| compound | space group | system | theory | remark | result | experiment |
|---|---|---|---|---|---|---|
| CuAu-ordered Ga₂PAs | - | - | r2SCAN meta-GGA | - | volume 21.5 Å³/atom | - |
| trigonal Cd₂SSe | P3m1 | ε_biax = +2.4% in the (101̄0) plane | PET-OMat-S (machine-learned potential) | - | energy relative to the unstrained cell 7.047 meV/atom; mean in-plane stress, positive in tension 1.666 GPa | - |
| monoclinic Ti₅Nb₂N₇ | C2/m | - | DFT-LDA | - | density of states within about 0.4 eV of the Fermi level 0.429 states/eV per atom | - |
| lead(II) oxide | - | sheet | WC | - | electron affinity 2.01 eV | - |
| cubic SrNbO₃ | Pm3̄m | at a pressure of 20 GPa | PET-OMat-S (machine-learned potential) | - | volume 12.4 Å³/atom | SrNbO3 (Pnma) at ambient pressure: volume = 13.07 Å³/atom (diffraction) |
| monoclinic CSi₂ | C2/m | ε_biax = -1.6% in the (100) plane | MEAM (force field) | - | volume 13.0 Å³/atom | - |
| cubic iron palladium | Pm3̄m | at a pressure of 3 GPa | DFT-LDA | not the ground state | net magnetic moment 1.65 μB/atom | FePd (alloy, Fm-3m) at ambient pressure: saturation moment per atom = 1.685 μB (magnetic induction) |
| orthorhombic SrTiPt₂Ga₂ | Imm2 | at a pressure of 2 GPa | DFT (PBEsol) | - | density of states within about 0.2 eV of the Fermi level 0.663 states/eV per atom | - |
| InAlPSb | P3m1 | -1.6% biaxial strain in the (10-10) plane | r2SCAN meta-GGA | - | lattice constant c 6.964 Å; density 4.579 g/cm³; mean distance to the nearest neighbour 2.538 Å; shortest distance from Al to its first shell of neighbours 2.492 Å; longest distance from Al to its first shell of neighbours 2.630 Å; strain normal to the (10-10) plane 1.185 % | - |
| tetragonal Rb₂FCl | P4/mmm | - | PET-MAD-S 1.6 (machine-learned potential) | - | bulk modulus 20 GPa | - |
| orthorhombic SnSi₅Ge₆ | Pmm2 | uniaxial strain ε = -1.5% along [100] | HSE06 hybrid DFT | doubtful: the step to a band edge, which was taken from another method's bands, may not hold here | calculated band gap 0.71 eV | - |
| Hg4SeTe3 | R3m | - | DFT (PBE) | - | volume 35.7 Å³/atom | - |
| monoclinic KNaCo₄Se₄ | C2/m | ε_biax = +1.5% in the (001) plane | DFT (PBE) | - | net magnetic moment 0.43 μB/atom | - |
| Ta2TiCo9 | P-3m1 | - | PW91 | - | calculated band gap 0.00 eV | - |
| rhombohedral Pb₅S₃Se₂ | R3̄m | biaxially strained by +4.5% in the (0001) plane, cell otherwise fixed | DFT (PBE) | - | calculated smallest direct gap 0.547 eV | - |
| trigonal Ag₂AuSn | P3m1 | ε_biax = +0.5% in the (0001) plane | DFT-LDA | doubtful | density of states within about 0.2 eV of the Fermi level 0.308 states/eV per atom | - |
| trigonal VNb₂CN₂ | P3̄m1 | - | MACE-MPA-0 (machine-learned potential) | - | volume 10.3 Å³/atom | - |
| monoclinic In₂GaAlN₄ | P2₁ | - | DFT (PBEsol) | - | lattice constant a 6.638 Å; lattice constant b 5.352 Å; lattice constant c 6.732 Å; density 6.102 g/cm³; mean distance to the nearest neighbour 1.963 Å; β of the conventional cell 119.5 ° | - |
| AuAg | Pmmn | - | DFT (PBEsol) | doubtful | density 15.09 g/cm³; lattice constant c 5.775 Å | - |
| trigonal ScVBr₆ | P3̄1m | fixed ScVCl₆ cell | PBE+D3(BJ) | - | net magnetic moment 0.25 μB/atom | - |
| CsMn2P2 | I4/mmm | +0.8% biaxial strain in the (001) plane | DFT-LDA | - | density of states within about 0.2 eV of the Fermi level 0.637 states/eV per atom; spin polarisation near the Fermi level -68.14 %; largest spin moment on one atom 1.941 μB; energy relative to the unstrained cell 1.226 meV/atom; mean in-plane stress, positive in tension 1.024 GPa | unstrained CsMn2P2 (I4/mmm): ordered moment = 2.94 μB (for Mn, 3.5 K, neutron powder diffraction) |
| Hf3Si3N8 | C2 | - | HSE03 | - | calculated smallest direct gap 2.718 eV | - |
| CdI2-type platinum diselenide | - | uniaxial strain ε = +2.4% along [11̄00] | PBE+D3(BJ) | - | lattice constant a 3.835 Å; lattice constant c 4.759 Å; density 9.828 g/cm³; mean distance to the nearest neighbour 2.527 Å; shortest distance from Se to its first shell of neighbours 2.527 Å; longest distance from Se to its first shell of neighbours 2.547 Å | unstrained PtSe2 (CdI2 type, P-3m1): a = 3.732, c = 5.072 Å; unstrained PtSe2 (P-3m1): density = 9.53 g/cm³ |
| Al3V3N8 | Pm | +0.5% biaxial strain in the (100) plane | DFT (PBEsol) | - | calculated band gap 0.46 eV | - |
| ThOSe | P4/nmm | on the lattice of ThOTe | SevenNet-l3i5 (machine-learned potential) | - | elastic constant C11 130.1 GPa; elastic constant C12 46.63 GPa; elastic constant C13 11.03 GPa; elastic constant C33 -46.82 GPa; elastic constant C44 26.26 GPa | - |
| trigonal SnSi₇C₈ | P3m1 | ε_biax = -1.2% in the (0001) plane | GFN1-xTB (tight binding) | - | calculated band gap 1.90 eV | - |
| tetragonal Na₂SnPbI₆ | P4/mmm | at a pressure of 3 GPa | DFT (PBEsol) | - | lowest optical phonon at the zone centre (negative if imaginary) -83.33 cm⁻¹ | - |
| hexagonal LiCuS | P6₃/mmc | ε_biax = +1% in the (0001) plane | DFT (PBE) | - | hole mass (harmonic mean over directions) 0.280 m_e; energy relative to the unstrained cell 2.074 meV/atom; mean in-plane stress, positive in tension 2.147 GPa | - |
| trigonal AlB₅N₆ | P3m1 | uniaxial strain ε = -1% along [11̄00] | GFN1-xTB (tight binding) | - | volume 6.7 Å³/atom | - |
| B2 AuZn | Pm3̄m | - | r2SCAN meta-GGA | - | volume 15.8 Å³/atom | volume = 16.23 Å³/atom (diffraction) |
| monoclinic WGeSi | Cm | uniaxial strain ε = +1% along [010] | DFT-LDA | - | density of states within about 0.2 eV of the Fermi level 0.148 states/eV per atom; energy relative to the unstrained cell 1.732 meV/atom; uniaxial stress, positive in tension 4.224 GPa | - |
| tetragonal lithium indium oxide | I4₁/amd | ε_biax = +2.4% in the (001) plane | HSE06@PBE | - | calculated band gap 3.36 eV | unstrained LiInO2 (tetragonal, I41/amd): band gap = 4.0 eV (powder, UV-vis diffuse reflectance) |